| compound | symmetry | case | method | remark | result | experiment |
|---|---|---|---|---|---|---|
| Zr₂O | P312 | Va_O× (site 1 of 5), supercell of 36 atoms | DFT-r2SCAN | - | mean outward shift of the defect site's first shell of neighbours 0.025 Å; largest shift of a host atom 0.047 Å | - |
| Cu2InGaO4 | Imm2 | S substituting for O (site 4 of 4), 1 in 16 | PBEsol0 | - | calculated widest gap near the Fermi level 2.648 eV; calculated gap between filled and empty levels 2.648 eV | - |
| Mo₂AsS₂(010) slab | P2₁/m | 6.3 Å thick | DFT-r2SCAN | - | work function 4.9 eV | - |
| Cd₄ZnSTe₄ | Imm2 | - | DFT-r2SCAN | - | calculated smallest direct gap 1.152 eV | - |
| Nb3Si2 | P4/mbm | Au substituting for Si, 1 in 12 | vdW-DF3-opt1 | - | substitution energy 1.2 eV | - |
| La₂PdZnO₆ | R-3 | Va_La×, supercell of 30 atoms | DFT-HSE06 | - | calculated widest gap near the Fermi level 1.522 eV; calculated gap between filled and empty levels 1.522 eV; net spin moment of the cell 3 μB; largest spin moment on one atom 0.727 μB | - |
| Ba₂Al(010) slab | C2/m | 9.1 Å thick | DFT-r2SCAN | - | mean distance to the nearest neighbour 3.205 Å; distance between the film's outermost nuclei 6.054 Å; shortest distance between two atoms 2.668 Å | - |
| L12 CrPt₃ | Pm-3m | - | DFT (LDA) | - | density of states within about 0.4 eV of the Fermi level 1.072 states/eV per atom; spin polarisation near the Fermi level 59.92 %; largest spin moment on one atom 2.571 μB; magnetocrystalline anisotropy (positive for an easy axis) 0.000 meV/atom; magnetocrystalline anisotropy per volume (positive for an easy axis) 0.000 MJ/m³; orbital moment of the most magnetic element 0.143 μB | ordered moment 2.88 μB (for Cr, polarized neutron diffraction) |
| ScRuFe₂C | P4/mmm | Ru_Fe×, supercell of 30 atoms | DFT-r2SCAN | - | mean outward shift of the defect site's first shell of neighbours 0.087 Å; largest shift of a host atom 0.087 Å | - |
| Sc2As | P4/nmm | - | r²SCAN+D3(BJ)-ATM | - | calculated band gap 0.0 eV | - |
| NbW₂S₃Te₃ | Cm | - | HSEsol | - | density of states within about 0.4 eV of the Fermi level 0.253 states/eV per atom | - |
| InCr₃VTe₈ | R3m | Cr_Te× (next to 2 Cr and 1 V), 26-atom supercell, elemental reference states | vdW-DF2 | doubtful: it includes the strain energy of another functional's geometry | formation energy 3.7 eV | - |
| Co₃PdNi₂(11-20) slab | P3m1 | 3.8 Å thick | DFT-r2SCAN | - | mean distance to the nearest neighbour 2.340 Å; distance between the film's outermost nuclei 2.857 Å; shortest distance between two atoms 2.180 Å | - |
| Mg₃MnN₃ | P-3 | Mgᵢ×, supercell of 42 atoms | DFT-PBEsol | - | calculated gap between filled and empty levels 0.000 eV | - |
| CuCd2GaTe4 | I-42m | neutral Ga-on-Cu antisite, 32-atom cell | DFT-HSE06 | - | calculated widest gap near the Fermi level 0.776 eV; calculated gap between filled and empty levels 0.000 eV | - |
| Ca₃Sn(10-10) slab | P6₃/m | 12.4 Å thick | r²SCAN+D3(BJ) | - | work function 2.6 eV | - |
| Mo3VS4Te4 | Pm | I substituting for Te (site 3 of 4), 1 in 8 | r²SCAN+D3(BJ)-ATM | - | substitution energy 0.8 eV | - |
| In₂Ga₂As₃Sb | Pmm2 | Sb_Ga× (next to 2 As and 2 Sb), 32-atom supercell, elemental reference states | DFT-PBEsol | - | formation energy 1.5 eV | - |
| Ca6Mg5Al | C2/m | neutral Ca vacancy (next to 1 Al, 6 Ca and 7 Mg), 24-atom cell | rev-vdW-DF2 | - | density of states within about 0.4 eV of the Fermi level 0.794 states/eV per atom | - |
| In₅Cl₃I₂ | C2/m | - | DFT-HSE06 | - | shortest distance between two atoms 3.004 Å | - |
| CaIrO₄ | P2₁/c | Ru_Ir, site fraction 1/4 | r²SCAN+D3(BJ)-ATM | - | density of states within about 0.4 eV of the Fermi level 0.458 states/eV per atom; spin polarisation near the Fermi level 45.42 %; net spin moment of the cell 4.995 μB; largest spin moment on one atom 1.012 μB | - |
| Cd₈S₇Se | Pmm2 | Va_Cd× (site 5 of 6), supercell of 32 atoms | DFT-r2SCAN | - | mean outward shift of the defect site's first shell of neighbours -0.161 Å; largest shift of a host atom 0.233 Å | - |
| Th₂NBiO | I-4m2 | - | DFT (LDA) | - | calculated band gap 0.3 eV | - |
| U₃O₈ | P-62m | Hf_U, Hf doping level: 11.1% | mTASK | - | net spin moment of the cell 3.998 μB; largest spin moment on one atom 0.735 μB | - |
| Sr3NbTi2O9 | P-3m1 | - | DFT-PBEsol | - | density of states within about 0.4 eV of the Fermi level 0.181 states/eV per atom | - |
| Ca₃Ag₂ | P4/mbm | - | DFT-PBEsol | - | formation energy -0.3 eV/atom | - |
| Pd2Ge | I4/mmm | (100) surface, 13.9 Å film | MGGAC | - | work function 4.7 eV | - |
| CoCu₅Al | I4mm | - | DFT-r2SCAN | - | density of states within about 0.2 eV of the Fermi level 0.359 states/eV per atom; spin polarisation near the Fermi level -19.93 %; largest spin moment on one atom 1.961 μB | - |
| Pb₆TeSe₃Br₄ | P1 | - | DFT-PBEsol | - | hole mass (harmonic mean over directions) 0.480 m_e; energy of mixing from Pb3Te2Br2 and Pb3Se2Br2 in the C2/m structure 3.761 meV/atom | - |
| InGa₆N₄Sb₃ | Cm | - | PET-OMat-S (machine-learned potential) | - | volume 19 Å³/atom | - |
| In2Ga3AsSb4 | R3m | (11-20) surface, 6.6 Å film | DFT-PBEsol | - | electron affinity 4.6 eV | - |
| Ga₃P₂As | Cc | - | DFT-HSE06 | - | calculated widest gap near the Fermi level 2.140 eV; calculated gap between filled and empty levels 2.140 eV | - |